compound	symmetry	functional	atomic volume [Å³ per atom]	experiment
PbSr2Se3	Immm, no. 71	r2SCAN+rVV10	30.0	-
KCaCl3	R3m	HSE06 hybrid DFT	31.6	-
BiCsF4	P2_1/c, no. 14	rev-vdW-DF2	18.1	-
Fe3CuO6	C2/m, no. 12	r2SCAN+U	10.7	-
Li2B3N3I2	P321, no. 150	rev-vdW-DF2	17.9	-
BaIr3Zn2	P6/mmm	DFT (PBE)	18.5	-
InS (indium monosulfide)	Pbca, no. 61	r2SCAN+rVV10	24.1	InS (Pnnm): volume 23.29 Å³/atom (diffraction)
rhombohedral cesium germanium bromide	-	r2SCAN meta-GGA	36.7	-
TiS2 (titanium disulfide)	R-3m, no. 166	r2SCAN+D4	21.4	TiS2 (C2/m): volume 39.12 Å³/atom (diffraction)
HfK2O3	Cmc2_1, no. 36	r2SCAN+rVV10	17.3	-
Ba2Ca2TlAs	P4mm	r2SCAN meta-GGA	36.2	-
zinc-blende beryllium selenide	-	r2SCAN+rVV10	17.2	-
TaMgC2O5	C2/m, no. 12	r2SCAN+rVV10	13.2	-
ordered SCl2I	C2/m, no. 12	rev-vdW-DF2	31.2	-
Heusler AlFeNi2	-	r2SCAN meta-GGA	11.6	-
ArCl2	Ibam, no. 72	r2SCAN+D3	34.9	-
Na24BeTe7F12	P-43m	r2SCAN meta-GGA	18.8	-
BiLuBa2O6	R-3, no. 148	r2SCAN meta-GGA	15.5	-
ScMg3Pt4	Im-3m	r2SCAN meta-GGA	16.1	-
Zn3In2O6	R3m	r2SCAN meta-GGA	12.7	-
Sb4Te3	R-3m, no. 166	rev-vdW-DF2	32.3	-
TaHg3ClF5	Cm, no. 8	r2SCAN+rVV10	18.5	-
ZnMg2P2	P3m1, no. 156	r2SCAN meta-GGA	18.3	-
AuHgAgS2	P2_1/m, no. 11	r2SCAN+rVV10	22.9	-